compound & space group & case & method & volume per atom [Å³ per atom] & experimental value \\
\hline
stishovite (silica) & P4_2/mnm, tetragonal & - & PET-OMat-S+D3(BJ) (machine-learned potential) & 8 & volume 7.77 Å³/atom (diffraction) \\
LaRhGe3 & I4mm, tetragonal & - & DFT (r2SCAN) & 20 & - \\
InAlPAs & R3m, rhombohedral & -1.5% biaxial strain in the (0001) plane & SevenNet-l3i5 (machine-learned potential) & 24 & - \\
B1 lutetium monotelluride & - & - & PET-MAD-S 1.6 (machine-learned potential) & 27 & volume 26.48 Å³/atom (diffraction) \\
MgCd2Se3 & Immm, orthorhombic & - & DFT-PBEsol & 22 & - \\
CoAgNi & P3m1 & -0.75% uniaxial strain along [0001] & MACE-MPA-0 (machine-learned potential) & 13 & - \\
BaMnO2S & P4/mmm & - & RPBE & 16 & - \\
Sc2LuAlO6 & P-6m2, hexagonal & - & SCAN & 12 & - \\
cubic perovskite SrCoO3 & Pm-3m & -0.8% biaxial strain in the (001) plane & PET-OMat-S (machine-learned potential) & 11 & unstrained SrCoO3 (Pm-3m): volume 11.23 Å³/atom (diffraction) \\
In2TeS & Fmmm, orthorhombic & at 4 GPa & DFT-PBEsol & 25 & - \\
Ti4IrCu3 & P4/mmm, tetragonal & - & MACE-MPA-0 (machine-learned potential) & 15 & - \\
CuPt-ordered GaAlAs2 & R3m & - & DFT-PBE & 24 & - \\
Ca5Mg4Co2 & Pbam, orthorhombic & - & DFT-PBE & 27 & - \\
rock-salt barium oxide & - & at 4 GPa & DFT-PBEsol & 20 & - \\
Hf4PtSi3 & Pm, monoclinic & +4.5% biaxial strain in the (001) plane & DFT-PBE & 19 & - \\
PtTe & R-3m, rhombohedral & - & PBE+D3(BJ) & 22 & volume 22.65 Å³/atom (diffraction) \\
hafnium tetraiodide & P2/c, monoclinic & - & PET-OMAD-S+D3(BJ) (machine-learned potential) & 35 & HfI4 (C2/c): volume 40.23 Å³/atom (diffraction) \\
InAlP2 & P-4m2, tetragonal & +1% uniaxial strain along [110] & DFT-PBE & 23 & - \\
Hf2NbTi2C5 & Imm2, orthorhombic & +2% biaxial strain in the (001) plane & DFT-PBEsol & 11 & - \\
Zr4In2CN & P-3m1, trigonal & - & PET-OMat-S (machine-learned potential) & 18 & - \\
WPtS2Te2 & P-6m2, hexagonal & - & PBE+D3(BJ) & 21 & - \\
Ti2CN & Pmm2, orthorhombic & +1.6% uniaxial strain along [010] & DFT-PBE & 10 & - \\
Cd2Ge & Fm-3m, cubic & - & DFT (r2SCAN) & 23 & - \\
sphalerite zinc selenide & - & +2.4% uniaxial strain along [110] & DFT-PBEsol & 23 & unstrained ZnSe (F-43m): volume 22.76 Å³/atom (diffraction) \\
rubidium tin bromide & Pm-3m, cubic & -1% biaxial strain in the (111) plane & DFT-PBE & 40 & - \\
RuO2 & P42/mnm & - & DFT-PBE & 11 & volume 10.46 Å³/atom (diffraction) \\
6H-ZnS & P63mc & - & SevenNet-l3i5+D3(BJ) (machine-learned potential) & 20 & ZnS (16-layer polytype, P63mc): volume 19.78 Å³/atom (diffraction) \\
TiTaAl6 & Cmmm, orthorhombic & +3% biaxial strain in the (001) plane & PET-MAD-S 1.6 (machine-learned potential) & 16 & - \\
InGaP2 & P3m1, trigonal & +1.2% biaxial strain in the (0001) plane & PET-MAD-S 1.6 (machine-learned potential) & 23 & - \\
TiWMoAl & F-43m, cubic & - & DFT (LDA) & 15 & - \\
HfZrW2Cr2 & Imm2, orthorhombic & +0.8% uniaxial strain along [010] & DFT-PBEsol & 16 & - \\
TaWS4 & P2/m, monoclinic & - & rev-vdW-DF2 & 18 & - \\